{"compound": "hexagonal Ru7B3", "space_group": "P63mc", "system": "under biaxial strain of -2% in the (10-10) plane", "experiment": "unstrained Ru7B3 (P63mc): volume 11.37 Å³/atom (diffraction)", "method": "r²SCAN", "volume per atom [Å^3/atom]": 11.2}
{"compound": "B2NAs", "space_group": "P-4m2", "system": "-1.5% uniaxial strain along [001]", "method": "PET-OMat-S (machine-learned potential)", "volume per atom [Å^3/atom]": 9.6}
{"compound": "cubic GaSn3", "space_group": "Fm-3m", "system": "at a pressure of 6 GPa", "method": "GGA-PBE", "volume per atom [Å^3/atom]": 23.6}
{"compound": "trigonal TaWMo3As5", "space_group": "P3m1", "method": "LDA", "volume per atom [Å^3/atom]": 15.9}
{"compound": "RbNaH2O2", "space_group": "Pm", "method": "MACE-MPA-0 (machine-learned potential)", "volume per atom [Å^3/atom]": 17.5}
{"compound": "MoSi2-type Hf2Cu", "space_group": "I4/mmm", "experiment": "volume 18.64 Å³/atom (diffraction)", "method": "RPBE", "volume per atom [Å^3/atom]": 19.3}
{"compound": "monoclinic CoPdNi2Ge4", "space_group": "Pm", "system": "under biaxial strain of -2.4% in the (001) plane", "method": "PET-OMat-S (machine-learned potential)", "volume per atom [Å^3/atom]": 14.0}
{"compound": "hexagonal GaP", "space_group": "P63/mmc", "experiment": "GaP (F-43m): volume 20.24 Å³/atom (diffraction)", "method": "rev-vdW-DF2", "volume per atom [Å^3/atom]": 24.7}
{"compound": "anatase TiO2", "experiment": "volume 11.35 Å³/atom (298 K, diffraction)", "method": "GGA-PBEsol", "volume per atom [Å^3/atom]": 11.4}
{"compound": "antiperovskite Sc3InN", "system": "under biaxial strain of -1.5% in the (001) plane", "experiment": "unstrained Sc3InN (Pm-3m): volume 17.60 Å³/atom (diffraction)", "method": "PET-MAD-S 1.6 (machine-learned potential)", "volume per atom [Å^3/atom]": 17.3}
{"compound": "hexagonal WMoS4", "space_group": "P-6m2", "method": "rVV10", "volume per atom [Å^3/atom]": 18.6}
{"compound": "monoclinic BiSb", "space_group": "P21/m", "system": "uniaxially strained by -2% along [001]", "method": "MACE-MPA-0 (machine-learned potential)", "volume per atom [Å^3/atom]": 34.6}
{"compound": "orthorhombic TiCoNi2Al2", "space_group": "Amm2", "system": "at a pressure of 4 GPa", "method": "PET-OMat-S (machine-learned potential)", "volume per atom [Å^3/atom]": 12.3}
{"compound": "tetragonal Mn3Co3Pt2", "space_group": "P4mm", "method": "PET-OMat-S (machine-learned potential)", "remark": "not the ground state", "volume per atom [Å^3/atom]": 13.2}
{"compound": "monoclinic SnSiO4", "space_group": "P2", "method": "GGA-PBEsol", "volume per atom [Å^3/atom]": 14.8}
{"compound": "Pb3SeO6", "space_group": "Cmcm", "system": "at 1.5 GPa", "method": "rVV10", "volume per atom [Å^3/atom]": 18.7}